DFT-r2SCAN run on As4CdLa2 (#115) finished: a-axis lattice constant = 4.021 angstrom, lattice constant c = 10.98 angstrom, density = 6.450 g/cc, average nearest-neighbor distance = 2.849 angstrom, average nearest-neighbor distance around Cd (CN = 4) = 2.708 angstrom
r2SCAN+rVV10 run on F6NiPd (#148), Cu dopant on a Ni site, 1 in 4 finished: total magnetic moment per cell = 7 Bohr magnetons, maximum local spin moment = 1.704 Bohr magnetons
DFT-r2SCAN run on KNaO (Cmmm) finished: average volume per atom = 20.6 Å³/atom
r2SCAN+rVV10 run on Al5CoTa (#123), Cu dopant on a Co site, 1 in 4 finished: near-Fermi-level density of states (DOS, window half-width ≈ 0.4 eV) = 0.438 states/eV per atom
DFT-PBEsol run on AuIn2Pd(10-10) surface (#164), 7.3 Å film finished: work function = 3.95 eV
DFT-PBEsol run on Sc6In2N (Fm-3m), (111) surface, 15.4 Å film finished: work function = 3.90 eV
DFT-HSE06 run on Ca2O2Sb2Se3 (#12) finished: median of the optical transition energies = 3.056 eV
DFT-HSE06 run on BeCd2O3 (#36) finished: calculated widest band gap in the vicinity of the Fermi level = 2.199 eV, calculated energy separation between the highest filled and lowest empty states = 2.199 eV
DFT-r2SCAN run on Na2PbI4 (Cmmm), Ga substituting for Pb, 1 in 4 finished: total magnetic moment per cell = 1 Bohr magnetons, maximum local spin moment = 0.342 Bohr magnetons
DFT-PBEsol run on AsTe2Y3 (#164), neutral vacancy on the As sublattice, 54-atom cell, from the pure elements finished: ΔE_f = 3.93 eV
DFT-r2SCAN run on Pt7Sc (#225), neutral vacancy on the Pt sublattice (next to 10 Pt and 2 Sc), 32-atom cell, Pt-rich finished: ΔE_f = 1.21 eV
MS1 run on cubic antiperovskite Ca3OSn finished: average volume per atom = 23.0 Å³/atom [measured: volume = 22.59 Å³/atom (diffraction)]
DFT-HSE06 run on CaGaIr2Y(010) surface (#44), 8.6 Å film (remark: doubtful) finished: near-Fermi-level density of states (DOS, window half-width ≈ 0.2 eV) = 0.311 states/eV per atom
PET-OMat-S (machine-learned potential) run on ordered Ta0.5Nb0.5Mo6 (#148) finished: heat of formation = -0.05 eV per atom
DFT (LDA) run on GeSSc2 (#166), N dopant on a S site, 1 in 7 (remark: doubtful: it includes the strain energy of another functional's geometry) finished: substitution energy = 1.02 eV
DFT-PBEsol run on Ag7Au4Sb (#12), neutral vacancy on the Ag sublattice (site 2 of 4), 36-atom cell finished: near-Fermi-level density of states (DOS, window half-width ≈ 0.4 eV) = 0.264 states/eV per atom
vdW-DF2 run on KCdN3O6 (R3), Mg substituting for K, 1 in 4 finished: calculated widest band gap in the vicinity of the Fermi level = 1.948 eV, calculated energy separation between the highest filled and lowest empty states = 0.141 eV
rVV10 run on TaNbMo2S8 (Pmm2) finished: a-axis lattice constant = 3.297 angstrom, cell parameter along the b axis = 12.12 angstrom, lattice constant c = 5.720 angstrom
DFT (LDA) run on Ge8SiSn3 (#8), neutral Sn self-interstitial, 36-atom cell, from the pure elements (remark: doubtful) finished: ΔE_f = 2.80 eV
r2SCAN+rVV10 run on Ba3LaTa2O9 (P-3m1), Sb substituting for Ta, 1 in 6 (remark: doubtful: the average over energy may be far from the value at the Fermi level itself, and can even change the other way) finished: near-Fermi-level density of states (DOS, window half-width ≈ 0.4 eV) = 0.152 states/eV per atom
HISS run on LiNi2Si(110) surface (#225), 7.7 Å film finished: work function = 4.01 eV
DFT-HSE06 run on Ca2Ir3RhSn4 (#115), neutral vacancy on the Sn sublattice (site 1 of 3), 30-atom cell finished: near-Fermi-level density of states (DOS, window half-width ≈ 0.4 eV) = 0.375 states/eV per atom
SCAN+rVV10 run on nickel orthosilicate spinel, Te dopant on a Ni site, 1 in 8 finished: total magnetic moment per cell = 14 Bohr magnetons, maximum local spin moment = 1.678 Bohr magnetons
HSE03 run on Sc6MnAs2, (10-10) film, about 12 Å thick (on the ordered crystal's own axes) finished: work function = 2.92 eV